Computed values

compound  space group  method  remark  result  measured
D023 hafnium trialuminide  -  r2SCAN0  -  formation energy -0.5 eV/atom  formation enthalpy -148 kJ/mol, or -0.384 eV per atom (give or take 0.021, at 300 K, by direct drop calorimetry)
rhombohedral boron carbide  R-3m  LDA  -  bulk modulus B0 243 GPa  bulk modulus 255 GPa
zinc-blende CuCl  F-43m  HSE06  of the electrons alone, at long wavelengths  refractive index n 1.91; birefringence 0.000  refractive index 1.973 (at 589 nm)
lead tetraborate  Pmn2₁  LDA  -  formation energy -2.6 eV/atom  formation enthalpy -2858 kJ/mol (298 K)
Lu₅Ge₃  P6₃/mcm  rev-vdW-DF2  -  formation energy -0.8 eV/atom  formation enthalpy -0.965 eV per atom (give or take 0.023, at 298 K)
Pb₄Ga₄GeS₁₂  P-42₁c  PBE  -  formation energy -0.6 eV/atom  -
CeRh3  Pm-3m  vdW-DF2  -  magnetic moment 0.0 Bohr magnetons per atom  -
calcium tantalum oxynitride  Pmc2₁  vdW-DF3-opt2  -  formation energy -2.6 eV/atom  -